Calculated properties

| crystal | space group | case | experiment | theory | result |
|---|---|---|---|---|---|
| BAl4As4Sb | I-4m2, #119 | - | - | HSE | calculated direct gap Eg,dir 1.056 eV |
| HgB4O7 | Cmcm | - | - | DD-r2SCANH | calculated direct gap Eg,dir 6.400 eV |
| rock-salt YN | - | +2% uniaxial strain along [001] | unstrained YN (Fm-3m): smallest direct gap = 1.45 eV (powder, optical absorption edge) | HSE | calculated direct gap Eg,dir 1.531 eV; ΔE vs. the undeformed cell 4.950 meV per atom; uniaxial stress (tension positive) 5.262 GPa |
| Sc6AsN5 | P31m, #157 | -0.5% biaxial strain in the (0001) plane | - | r²SCAN | calculated direct gap Eg,dir 2.159 eV |
| Na3Nb2S11 | C2/c | - | - | r²SCAN | calculated direct gap Eg,dir 1.591 eV |
| SrPdP6 | C2/m | - | - | sX-LDA | calculated direct gap Eg,dir 0.498 eV |
| hexagonal Al4SiC4 | - | -3% biaxial strain in the (0001) plane | unstrained Al4SiC4 (hexagonal wurtzite-type Al4SiC4, P63mc): smallest direct gap = 3.2 eV (phase modulated spectroscopic ellipsometry) | CAM-B3LYP | calculated direct gap Eg,dir 5.924 eV |
| NaBrF2 | R-3m, #166 | -3.6% biaxial strain in the (0001) plane, other dimensions held | - | rSCAN | calculated direct gap Eg,dir 1.640 eV |
| SbNi2GaO6 | R3 | - | - | CAM-B3LYP | calculated direct gap Eg,dir 6.413 eV; highest spin moment of any atom 1.705 μB |
| Ag2AlGaSTe3 | P1, #1 | - | - | HSE | calculated direct gap Eg,dir 1.749 eV; orientationally averaged effective hole mass (harmonic average) 0.301 m₀ |
| Tl2LiAgBr2Cl2 | Pmm2, #25 | on the lattice of Cs2LiAgBr2Cl2 | - | CAM-B3LYP | calculated direct gap Eg,dir 6.655 eV; median optical transition energy 10.48 eV |
| Ba3La4O9 (barium lanthanum oxide) | R3, #146 | - | - | mBEEF | calculated direct gap Eg,dir 3.685 eV |
| CaSnO3 (calcium tin oxide) | R-3, #148 | - | - | HSE | calculated direct gap Eg,dir 5.113 eV |
| gamma-Ge3N4 | Fd-3m, #227 | - | - | r2SCAN50 | calculated direct gap Eg,dir 6.485 eV; median optical transition energy 12.51 eV |
| ScWN3 (scandium tungsten nitride) | C2/m, #12 | on the lattice of YWN3 | - | r²SCAN | calculated direct gap Eg,dir 1.029 eV |
| PbCd5S4Se2 | P3m1, #156 | - | - | HSE | calculated direct gap Eg,dir 1.620 eV |
| stannite Cu2ZnSiTe4 | I-42m | -3% uniaxial strain along [110] | unstrained Cu2ZnSiTe4 (tetragonal, I-42m): band gap = 1.47 eV | HSE | calculated direct gap Eg,dir 1.083 eV |
| Na2ZnBr4 (sodium zinc bromide) | Cmmm, #65 | +2% biaxial strain in the (001) plane | - | HSE | calculated direct gap Eg,dir 4.450 eV; ΔE vs. the undeformed cell 1.598 meV per atom; mean in-plane stress (negative in compression) 0.573 GPa |
| KAlSe2 (potassium aluminum selenide) | I4/mcm, #140 | +2.4% biaxial strain in the (001) plane, other dimensions held | - | B3LYP | calculated direct gap Eg,dir 4.299 eV; median optical transition energy 7.395 eV |
| GaSF | Amm2 | - | - | HSE06+D3 | calculated direct gap Eg,dir 3.906 eV |
| InGaN2 (indium gallium nitride) | P-3m1, #164 | - | In0.5Ga0.5N (alloy, wurtzite, P63mc): band gap = 1.75 eV (film, 295 K, optical absorption) | TASK | calculated direct gap Eg,dir 1.557 eV |
| Sr2AuAsO6 | C2/m | +1.5% biaxial strain in the (010) plane, other dimensions held | - | HSE | calculated direct gap Eg,dir 3.170 eV; orientationally averaged effective hole mass (harmonic average) 3.178 m₀; mean in-plane stress (negative in compression) 4.177 GPa |
| H2Cd2O3 | P-3m1, #164 | - | - | LDA | calculated direct gap Eg,dir 0.534 eV |
| CsRbPtCl4Br2 | I-4m2, #119 | - | - | HSE | calculated direct gap Eg,dir 3.014 eV |